Formula & Space group & Case & Functional & Remark & ε∞ & expt. \\
\hline
rock-salt CsF & - & - & PBE0 & - & 2.19 & electronic permittivity 2.16 \\
triclinic K2Mo2O7 & P-1, no. 2 & - & RPBE & it relaxed far from the starting structure & 2.83 & - \\
rock-salt MgS & - & - & HSE06+D3 & - & 4.98 & electronic permittivity 5.11 (rock-salt) \\
trigonal Sr3Ga3TaSi2O14 & P321, no. 150 & on the r2SCAN+D4 structure & DFT (r2SCAN) & - & 3.23 & - \\
LiMgVO4 & Cmcm & on the r2SCAN+rVV10 structure & DFT (r2SCAN) & - & 3.43 & - \\
cubic perovskite RbMnF3 & - & on the r2SCAN+U structure & r2SCAN+U with independent particles and HSE06's gap & - & 2.27 & electronic permittivity 2.09 (single crystal, infrared reflectivity at room temperature) \\
perovskite SmScO3 & - & - & BLYP & - & 4.73 & - \\
monoclinic Bi2Mo2O9 & P21/c, no. 14 & - & revPBE+D3 & D3 may have made this false & 5.34 & - \\
orthorhombic CsPbBr3 & - & - & DFT (LDA) & it relaxed far from the starting structure & 4.86 & - \\
KTA (KTiO(AsO4)) & - & - & hybrid DFT (HSE06) & - & 3.19 & - \\
tetragonal CdP2 & - & - & PBE+D3 & - & 9.90 & CdP2 (tetragonal): electronic permittivity 8.1 (single crystal, in the basal plane, 300 K, infrared reflectivity oscillator fit) \\
CdI2-type CoBr2 & - & on the r2SCAN+U+rVV10 structure & r2SCAN+U+rVV10 with independent particles and G0W0's gap & - & 4.36 & - \\
monoclinic SrGa2O4 & P21/c, no. 14 & - & RPBE & - & 3.35 & - \\
antifluorite Mg2Ge & Fm-3m & - & RPBE & - & 17.1 & electronic permittivity 13.9 \\
rock-salt CaS & Fm-3m, no. 225 & on the r2SCAN+D4 structure & DFT (r2SCAN) & - & 4.60 & - \\
triclinic Ag6Mo10O33 & P-1, no. 2 & - & HSEsol & it relaxed far from the starting structure & 4.25 & - \\
KVO3 & Pbcm & - & PBE+U & - & 3.14 & - \\
LiZnPO4 & Cc & - & DFT (LDA) & - & 2.74 & - \\
monoclinic BaSm2Ti4O12 & Pm, no. 6 & on the r2SCAN+D4 structure & DFT (r2SCAN) & - & 5.51 & - \\
NbSbO4 & Pna21 & - & PBE0 & - & 5.03 & - \\
zinc-blende CuI & - & - & revPBE+D3 & - & 6.37 & electronic permittivity 5.5 (zincblende) \\
hexagonal Cs2W3O9(TeO3) & P63, no. 173 & - & PBE0 & - & 3.74 & - \\
rock-salt NaF & Fm-3m, no. 225 & on the r2SCAN structure & r2SCAN with independent particles and r2SCAN's gap & - & 1.83 & electronic permittivity 1.74 \\
euclase (BeAlSiO4(OH)) & - & on the r2SCAN+rVV10 structure & DFT (r2SCAN) & - & 2.74 & - \\